First-principles data

Q: What does DFT (r2SCAN) give for ordered Ba₀.₁₂₅Ca₀.₈₇₅ in Fm-3m?
A: The bulk modulus B0 is 16 GPa.

Task: estimate the DFT (r2SCAN) result for RhF₃ in R-3c.
Answer: bulk modulus B0 68 GPa

Task: estimate the DFT (r2SCAN) result for Ga₃RhLa₂ in Cm.
Answer: bulk modulus B0 72 GPa

Q: What does DFT (r2SCAN) give for AlAuPt₆ in P4/mmm?
A: The bulk modulus B0 is 241 GPa.

Task: estimate the DFT (r2SCAN) result for MgTiNiPt in F-43m.
Answer: bulk modulus B0 156 GPa

Task: estimate the DFT (r2SCAN) result for TlSCN in Pbcm.
Answer: bulk modulus B0 21 GPa

Q: What does DFT (r2SCAN) give for double perovskite OsYSr₂O₆?
A: The bulk modulus B0 is 153 GPa.

Task: estimate the DFT (r2SCAN) result for Rh₅GeB₂ in Immm.
Answer: bulk modulus B0 233 GPa

Task: estimate the DFT (r2SCAN) result for BaNb₂O₁₁As₂ in R-3m.
Answer: bulk modulus B0 81 GPa

Q: What does DFT (r2SCAN) give for RhSc₆O₁₂ in R-3?
A: The bulk modulus B0 is 174 GPa.

Q: What does DFT (r2SCAN) give for Pd5GeP in P4/mmm?
A: The bulk modulus B0 is 176 GPa.

Q: What does DFT (r2SCAN) give for Zr6AgIn in Pm-3?
A: The bulk modulus B0 is 103 GPa.

Task: estimate the DFT (r2SCAN) result for Zr₅HfC₅ in C2/m.
Answer: bulk modulus B0 204 GPa

Task: estimate the DFT (r2SCAN) result for 6H-perovskite ZnBa₃Sb₂O₉.
Answer: bulk modulus B0 115 GPa

Task: estimate the DFT (r2SCAN) result for Sc4AsSe3 in Cmmm.
Answer: bulk modulus B0 86 GPa

Q: What does r²SCAN+rVV10 give for C17H9Cl2NO3Pb in P-1?
A: The bulk modulus B0 is 14 GPa.

Q: What does DFT (r2SCAN) give for AgTiO₅As in C2/c?
A: The bulk modulus B0 is 109 GPa.

Task: estimate the DFT (r2SCAN) result for AuAg₃F₁₂ in P-1.
Answer: bulk modulus B0 23 GPa

Q: What does r²SCAN+U give for CrYSr₃O₆ in R-3c?
A: The bulk modulus B0 is 116 GPa.

Q: What does r²SCAN+rVV10 give for Ga₂Te₂Se in Cc?
A: The bulk modulus B0 is 34 GPa.
In experiments on Ga2Te2Se (defect zincblende, aperiodic 2D vacancy structures, F-43m), the bulk modulus is 38 GPa (powder, 300 K, high-pressure X-ray diffraction in diamond anvil cell).

Task: estimate the DFT (r2SCAN) result for Ni₁₆Ti₆Si₇ in Fm-3m.
Answer: bulk modulus B0 215 GPa

Task: estimate the r²SCAN+rVV10 result for ZnLa₄Se₃ in I4/mmm.
Answer: bulk modulus B0 67 GPa

Q: What does DFT (r2SCAN) give for InZn₆La₂ in P-3m1?
A: The bulk modulus B0 is 68 GPa.

Q: What does DFT (r2SCAN) give for ZnNi5Se8 in F-43m?
A: The bulk modulus B0 is 82 GPa.